DFT results

At the HSE level, the neutral Hf vacancy (site 2 of 3) in a sheet of ordered Hf$_{0.75}$Ti$_{0.25}$S$_{1.25}$Se$_{0.75}$ (36-site supercell) shows a calculated largest energy gap near the Fermi level of 1.383 eV and a calculated electronic gap between occupied and empty levels of 1.383 eV.

According to HSE, BaHOBr in Pnma has a calculated largest energy gap near the Fermi level of 5.687 eV and a calculated electronic gap between occupied and empty levels of 5.687 eV.

At the HSE level, an Y-on-Zr substitution in ordered PbZr$_{0.5}$Ti$_{0.5}$O$_3$ in Cm (on 1 of 4 sublattice sites) shows a calculated largest energy gap near the Fermi level of 3.780 eV and a calculated electronic gap between occupied and empty levels of 0.000 eV.

According to SG4, CsInF$_3$ in R$\bar{3}$ has a calculated largest energy gap near the Fermi level of 2.966 eV and a calculated electronic gap between occupied and empty levels of 2.966 eV.

At the HSE level, the neutral Mg vacancy (4-fold site) in Mg$_2$PdO$_4$ in Imma (56-site supercell) (remark: doubtful) shows a calculated largest energy gap near the Fermi level of 1.266 eV.

As measured, Lu2Si2O7 (C2/m) has an optical gap of 7.15 eV (10 K, exciton peak in synchrotron VUV luminescence excitation). At the M06-SX level, lutetium disilicate (Lu$_2$Si$_2$O$_7$) in C2/m shows a calculated largest energy gap near the Fermi level of 6.665 eV and a calculated electronic gap between occupied and empty levels of 6.665 eV.

Experiment gives Cd0.25Zn0.75O (alloy, P63mc) a band gap of 2.46 eV (film, near-band-edge luminescence). According to HSE, neutral Zn on the Cd site in ordered Cd$_{0.25}$Zn$_{0.75}$O in R$\bar{3}$m (32-site supercell) has a calculated largest energy gap near the Fermi level of 2.013 eV and a calculated electronic gap between occupied and empty levels of 2.013 eV.

According to r²SCANh, a S-on-Se substitution (site 1 of 3) in ordered Mg$_{0.2}$Hg$_{0.8}$Se in F222 (on 1 of 15 sublattice sites) has a calculated largest energy gap near the Fermi level of 0.379 eV and a calculated electronic gap between occupied and empty levels of 0.379 eV.

At the GGA-PBEsol level, La substituting for Ba in LiBaP in P-6m2 (1 in 8) (remark: doubtful: the moment doesn't fit the electron count, so bands are partly filled on this k-mesh) shows a calculated largest energy gap near the Fermi level of 0.393 eV and a calculated electronic gap between occupied and empty levels of 0.000 eV.

At the HSE06+D3(BJ) level, the neutral Se vacancy (site 7 of 7) in ordered Ga$_{0.5}$Al$_{0.5}$Te$_{0.125}$Se$_{0.875}$ in P3m1 (48-site supercell) shows a calculated largest energy gap near the Fermi level of 0.888 eV and a calculated electronic gap between occupied and empty levels of 0.888 eV.

In the lab, InS (Pnnm) shows a band gap of 2.07 eV (β, orthorhombic, indirect). According to HSE, orthorhombic InS in Pnnm (remark: doubtful: it relaxed to a cell whose proportions differ from the given one's by over 8%) has a calculated largest energy gap near the Fermi level of 2.560 eV and a calculated electronic gap between occupied and empty levels of 2.560 eV.

In the lab, SrHfO3 (cubic perovskite, Pm-3m) shows a band gap of 6.1 eV. According to HISS, tetragonal strontium hafnium oxide has a calculated largest energy gap near the Fermi level of 6.570 eV and a calculated electronic gap between occupied and empty levels of 6.570 eV.